Simulation summary

When neutral interstitial boron (B_i) in cubic RuV15 in No. 221 (32-atom supercell) is calculated with HSE06, the DOS within ~0.4 eV of EF is 0.957 states/eV per atom.
When the monoclinic gadolinium niobate (010) surface in No. 13 (10.9 Å thin film) is calculated with PBEsol, the electron affinity χ is 4.40 eV.
When orthorhombic AlIn2MgSn2 in No. 72 is calculated with PBEsol, the V/N is 24.6 A^3/atom.
When monoclinic Mo2Se5Te3VW in No. 6 is calculated with r2SCAN+D3(BJ), the crystal density is 7.458 g/cm³, the mean distance to the closest neighbouring atom is 2.554 Å, the a-axis lattice constant is 5.873 Å, the unit-cell parameter b is 3.391 Å, the unit-cell edge length c is 13.46 Å and the cell angle beta (conventional cell) is 90.35 deg.
We ran r2SCAN on a neutral iron vacancy (VFe) in trigonal Fe2O9SnSr3 in No. 147 (45-atom supercell) and found that its DOS within ~0.4 eV of EF is 0.151 states/eV per atom, its spin polarisation near the Fermi level is 28.31 %, its total spin moment ms of the cell is 16 Bohr magnetons and its largest single-site spin moment (m_max) is 2.935 Bohr magnetons.
We ran PBEsol on tetragonal La2MgO6Si in No. 87 and found that its calculated largest eigenvalue gap in the neighborhood of the Fermi level is 3.439 eV and its calculated gap between the highest occupied and lowest unoccupied levels is 3.439 eV.
We ran r2SCAN on B substituting for N (site 2 of 3) in Ti3VCN3 in R3m (1 in 12) and found that its DOS within ~0.4 eV of EF is 0.408 states/eV per atom.
We ran PBEsol on Ca2Ta2O7 in Fd-3m and found that its a-axis lattice constant is 10.41 Å. When it is measured, a = 10.37 Å (diffraction).
When the tetragonal Al5CoCuPt (110) surface in No. 99 (10.0 Å thin film) is calculated with MACE-MPA-0 (machine-learned potential), the E_surf is 1.18 J/m².
We ran TASK on the orthorhombic B4NiZr (110) surface in No. 65 (11.2 Å thin film) and found that its calculated E_gap is 0.00 eV.
When the monoclinic CoInTi2 (100) surface in No. 12 (18.5 Å thin film) is calculated with HSEsol, the DOS within ~0.2 eV of EF is 0.510 states/eV per atom.
When the tetragonal Bi4Sc5Sn (100) surface in No. 87 (9.4 Å thin film) is calculated with vdW-DF3-opt2, the workfunction is 4.52 eV.